Q: What does rev-vdW-DF2 give for PdK2Br6 (R-3, No. 148)?
A: The E_f is -1.22 eV/atom.

Q: What does PBEsol give for ScPrOS2 (P4/nmm, No. 129)?
A: The E_f is -2.52 eV/atom.

Q: What does PBEsol give for MnSmSi (P4/nmm, No. 129)?
A: The E_f is -0.47 eV/atom.

Task: estimate the PET-OMat-S (machine-learned potential) result for Al5Ru4Ni (P3m1, No. 156).
Answer: E_f -0.21 eV/atom

Q: What does PBEsol give for Hf6C3N (C2, No. 5)?
A: The E_f is -1.02 eV/atom.

Q: What does r2SCAN give for ordered Hf0.5Zr0.5GeAs (P4mm, No. 99)?
A: The E_f is -0.78 eV/atom.

Q: What does PBEsol give for WMoIr2Ni4 (Amm2)?
A: The E_f is -0.17 eV/atom.

Q: What does rev-vdW-DF2 give for SbSeBr (P63mc)?
A: The E_f is -0.55 eV/atom.

Q: What does r2SCAN give for Ni7PtB4 (Cmm2, No. 35)?
A: The E_f is -0.24 eV/atom.

Task: estimate the r2SCAN result for In2SrO4 (Ama2, No. 40).
Answer: E_f -2.03 eV/atom

Task: estimate the r2SCAN result for SrEu4Ag5 (P4/mmm).
Answer: E_f -0.29 eV/atom

Task: estimate the HSE06 result for LaFeO3 (P4/mbm) (remark: doubtful: it includes the strain energy of another functional's geometry).
Answer: E_f -2.65 eV/atom
Measurements on LaFeO3 (Pnma) find a formation enthalpy of -1351 kJ/mol, or -2.801 eV/atom (compiled experimental thermochemistry).

Q: What does LDA give for AlCuSiO4 (I-4, No. 82) (remark: doubtful: it includes the strain energy of another functional's geometry)?
A: The E_f is -2.56 eV/atom.

Task: estimate the PBEsol result for PtNbSSe3 (P3m1, No. 156) (remark: doubtful: it includes the strain energy of another functional's geometry).
Answer: E_f -0.64 eV/atom

Q: What does PBEsol give for MoHf3N3 (R3m, No. 160)?
A: The E_f is -1.16 eV/atom.

Q: What does r2SCAN+rVV10 give for SnC (P63/mmc)?
A: The E_f is 1.26 eV/atom.

Task: estimate the optPBE-vdW result for AgSr8N4 (R-3m, No. 166) (remark: doubtful: it includes the strain energy of another functional's geometry).
Answer: E_f -0.64 eV/atom

Q: What does mBEEF give for GaAlCuCo2Ti (Pmm2, No. 25) (ordered, space group Pmm2, 0% unlike pairs) (remark: doubtful: it includes the strain energy of another functional's geometry)?
A: The E_f is -0.39 eV/atom.

Task: estimate the MACE-MPA-0 (machine-learned potential) result for ZnFeV4 (P4/mmm, No. 123).
Answer: E_f -0.01 eV/atom

Task: estimate the PBEsol result for ZrInSn (Cmcm).
Answer: E_f -0.44 eV/atom

Q: What does r2SCAN give for BAlPSb (P-4m2, No. 115)?
A: The E_f is 0.02 eV/atom.

Task: estimate the r2SCAN result for SnCsI3 (Cmcm, No. 63).
Answer: E_f -1.20 eV/atom

Task: estimate the r2SCAN result for SrCd2P2 (P-3m1).
Answer: E_f -0.74 eV/atom

Q: What does PBEsol give for ordered NbTiRuAl0.75Ga0.25 (P-43m, No. 215)?
A: The E_f is -0.34 eV/atom.